Computed values

Crystal	Space group	System	Method	Remark	Result	experimental value
ZrTiNbN3(010) surface	Imm2	6.6 Å film	PET-MAD-S 1.6 (machine-learned potential)	-	specific surface energy 1.19 J/m²	-
GaBSb2	P-4m2	neutral native boron interstitial, 32-atom cell	r2SCAN	-	displacement d_max of the most displaced host atom 0.762 Å	-
YB6(111) surface	Pm-3m	4.7 Å film	PBE	-	ionisation energy 4.50 eV	-
Hf3ZrC2N2	Pmm2	neutral hafnium vacancy defect (site 2 of 3), 32-atom cell, from the pure elements	MACE-MPA-0 (machine-learned potential)	-	E_form 5.05 eV	-
Fe2CoCu(110) surface	Pmmm	6.2 Å film	PBE	-	electron work function 4.81 eV	-
In3P2Sb(100) surface	I-4m2	6.5 Å film	LDA	-	electron affinity χ 4.85 eV	-
InGaAlN3	P3m1	Ge substituting for N (next to 1 Ga and 3 In), 1 in 18	r2SCAN	-	net spin magnetization integrated over the cell 1 μB; largest single-site spin moment (m_max) 0.257 μB	-
Sc4Ir7Si6	Im-3m	neutral iridium vacancy defect (6-fold site), 34-atom cell, from the pure elements	r2SCAN	-	E_form 5.76 eV	-
PbTe	Fm-3m	bismuth on the tellurium site, 1 in 16	r2SCAN+rVV10	-	calculated largest energy gap near the Fermi level 0.751 eV; calculated electronic gap between occupied and empty levels 0.000 eV	undoped PbTe (Fm-3m): band gap 0.29 eV (powder, diffuse reflectance)
ThCr2Si2-type BaRu2As2(101) surface	-	7.8 Å film	PBEsol	-	⟨dNN⟩ 2.591 Å; z_max − z_min of the slab's atomic positions 6.661 Å; min. internuclear distance 2.367 Å	-
Y2ScGaN4	Cm	(010) surface, 8.1 Å film	r2SCAN	-	ionisation energy 3.44 eV	-
TiNbAl6	Cmmm	V substituting for Nb, 1 in 4	PBE	doubtful: it includes the strain energy of another functional's geometry	substitution energy 0.62 eV	-
Al3As2Sb(100) surface	Imm2	10.3 Å film	TPSS	-	ionisation energy 5.21 eV	-
SiGe2N4	P2_1/m	neutral silicon vacancy defect, 28-atom cell	PBEsol	-	largest single-site spin moment (m_max) 0.644 μB	-
ZnSiAs2	R3m	-	PBE	-	lattice parameter a 4.003 Å; unit cell dimension c 19.49 Å	-
RuCoAl2	P4/mmm	(110) surface, 10.3 Å film	PBEsol	-	specific surface energy 2.49 J/m²	-
CoNi2Si6	P-3m1	(10-10) surface, 13.2 Å film	LDA	-	electron work function 4.90 eV	-
InGa3N4	P3m1	-	r2SCAN	-	calculated largest energy gap near the Fermi level 1.046 eV; calculated electronic gap between occupied and empty levels 1.046 eV	InGa3N4 (alloy, P63mc): band gap 2.55 eV (film, 105 nm, 295 K, optical transmission)
Cd2ZnTe3(11-20) surface	P3m1	4.6 Å film	PBE	-	specific surface energy 0.15 J/m²	-
hexagonal-diamond Ge(11-20) surface	P6_3/mmc	8.0 Å film, hydrogen-capped	PBEsol+D3(BJ)	-	electron affinity χ 2.96 eV	-
Ga2PAs(100) surface	P-4m2	13.7 Å film	PBEsol+D3	doubtful: it includes the strain energy of another functional's geometry	specific surface energy 0.98 J/m²	-
rhombohedral CrCl3	-	two-dimensional structure, 2 layers	LDA	-	electron affinity χ 5.00 eV	-
HfZrSe4	-	neutral hafnium-on-zirconium antisite defect in a sheet, 24-atom cell, from the pure elements	PET-OMat-S (machine-learned potential)	-	E_form 0.02 eV	-
MnP-type PdGe	Pnma	(010) surface, 7.1 Å film	r2SCAN	-	calculated VBM–CBM gap 0.00 eV	-